When LiMgTlO3 (space group Imm2) is calculated with PBEsol, the θD from elastic constants is 385.0 K.
When HfTiMoCu (space group F-43m) is calculated with PET-OMat-S (machine-learned potential), the Hill-averaged shear modulus GH is 56.46 GPa, the Young's modulus (Voigt–Reuss–Hill average) is 149.7 GPa, the elastic modulus C11 is 205.3 GPa, the elastic modulus C12 is 112.2 GPa, the elastic modulus C44 is 64.23 GPa and the ν (Hill average) is 0.326.
When PtCuAl6 (space group P4/mmm) is calculated with PET-MAD-S 1.6 (machine-learned potential), the formation energy per atom is -0.3 eV/atom.
When CaLaS2 (space group P4/mmm) is calculated with WC, the average DOS within approximately ±0.2 eV of the Fermi level is 0.325 states/eV per atom and the average electron speed at the Fermi level is 6.924 10⁵ m/s.
When D019 Ti3Sn (space group P63/mmc) is calculated with optB88-vdW, the volume is 18 Å3/atom.
When WRe2S2Se4 (space group Cm) is calculated with rVV10, the bulk elastic modulus is 50 GPa.
When Rh2NiCu4 (space group I4/mmm) is calculated with PBEsol+DMFT, the largest lasting magnetic moment of any d shell in the paramagnetic regime is 0.563 μB, the largest instantaneous d-electron local moment is 1.160 μB and the quasiparticle mass enhancement is 1.664.
We ran DSH on ordered CaTiSn0.5Si0.5O5 (space group C2) ((010) biaxial strain, ε = +2.25%) and found that its calculated band gap is 5.8 eV.
When CoNi3Cu2Sn2 (space group Fmmm) (P = 6 GPa) is calculated with PBEsol, the volume is 12 Å3/atom.
We ran r2SCAN0 on SrV2O6 (space group C2/m) (+2.4% biaxial strain in the (010) plane) and found that its calculated direct gap Eg,dir is 5.346 eV.
When CuCdGaS3 (space group Cm) is calculated with PET-OMAD-S (machine-learned potential), the lowest zone-centre optic mode frequency (negative when imaginary) is 57.17 cm^-1.
We ran N12 on ZrNi2Zn3 (space group P6/mmm) and found that its calculated band gap is 0.0 eV.
We ran PBEsol on Heusler Cu2ZnAl and found that its electron-phonon coupling strength λ is 0.279 and its mean free path of electrons at 300 K is 23.39 nm.
When CsYTe2 (space group P-3m1) is calculated with PET-OMat-S (machine-learned potential), the elastic modulus C44 is 14.28 GPa, the ν (Hill average) is 0.259, the speed of sound (longitudinal, polycrystalline) is 3.055 km s⁻¹, the isotropic aggregate VS is 1.741 km s⁻¹ and the θD from elastic constants is 167.8 K.
When ordered Sn0.125Ge0.625Si0.25 (space group Amm2) is calculated with vdW-DF2, the volume is 27 Å3/atom.
We ran MACE-MPA-0 (machine-learned potential) on CdPtSn2O6 (space group Cmmm) ([001] axis strained by +1.5%, remaining dimensions unchanged) (remark: without LO-TO splitting) and found that its highest optical phonon frequency at Γ is 618 cm^-1.
When In2Au3Sb5 (space group R3m) is calculated with HSE06, the average DOS within approximately ±0.2 eV of the Fermi level is 0.489 states/eV per atom.
We ran PBE0 on Ca2SrBr6 (space group P-62m) and found that its calculated direct gap Eg,dir is 5.739 eV.
When Ba2Lu2O5 (space group P4/mmm) (P = 12 GPa) is calculated with PBEsol+D3(BJ), the volume is 15 Å3/atom.
We ran PBEsol on ordered GaP0.2As0.4Sb0.4 (space group R3m) and found that its formation energy per atom is -0.2 eV/atom.
When NiPdZn2As2 (space group P-4m2) is calculated with PET-OMat-S (machine-learned potential), the formation energy per atom is -0.3 eV/atom.
When Sr3Co2O6 (space group I4/mmm) is calculated with PBEsol+DMFT, the largest lasting magnetic moment of any d shell in the paramagnetic regime is 3.611 μB and the largest instantaneous d-electron local moment is 3.656 μB.
We ran TPSS on magnesium germanium nitride (space group R3m) ([0001] axis strained by +1%, remaining dimensions unchanged) and found that its calculated direct gap Eg,dir is 0.216 eV. In experiments on MgGeN2 (Pna21), the band gap is 4.28 eV (film, optical transmittance).
We ran r²SCAN on LaBiAl2O6 (space group R3) (+2% biaxial strain in the (0001) plane) and found that its lowest zone-centre optic mode frequency (negative when imaginary) is 72.14 cm^-1, its ε∞ (isotropic average) is 5.001, its directionally averaged long-wavelength refractive index is 2.236 and its birefringence (ne − no) is -0.047.
We ran GFN1-xTB (tight binding) on delta′-dititanium nitride ((100) biaxial strain, ε = -2%) and found that its volume is 12 Å3/atom. Experiment gives unstrained Ti2N (I41/amd) a volume of 12.58 Å³/atom (diffraction).
When In3Al2N3Sb2 (space group R3m) is calculated with PBEsol, the average DOS within approximately ±0.2 eV of the Fermi level is 0.263 states/eV per atom.
When BeCuGaTe3 (space group Cm) is calculated with PBEsol, the bulk elastic modulus is 57 GPa.
When Pt4Sn (space group I4/m) is calculated with PBEsol, the lowest zone-centre optic mode frequency (negative when imaginary) is 87.39 cm^-1.
We ran r²SCAN on ScVB4 (space group P6/mmm) and found that its average DOS within approximately ±0.2 eV of the Fermi level is 0.197 states/eV per atom, its Hill-averaged shear modulus GH is 245.4 GPa, its Young's modulus (Voigt–Reuss–Hill average) is 548.7 GPa, its elastic modulus C11 is 623.4 GPa, its elastic modulus C12 is 59.80 GPa and its elastic modulus C13 is 91.69 GPa.
We ran r2SCAN+SOC on Ta2W (space group I4/mmm) and found that its volume is 17 Å3/atom.
We ran LDA on ordered Mg0.5Hg0.5S (space group P-4m2) (P = 2 GPa) and found that its volume is 22 Å3/atom.
We ran r²SCAN on PbHg3S2Te2 (space group Amm2) and found that its hole effective mass mh* harmonically averaged over directions is 0.529 m_e.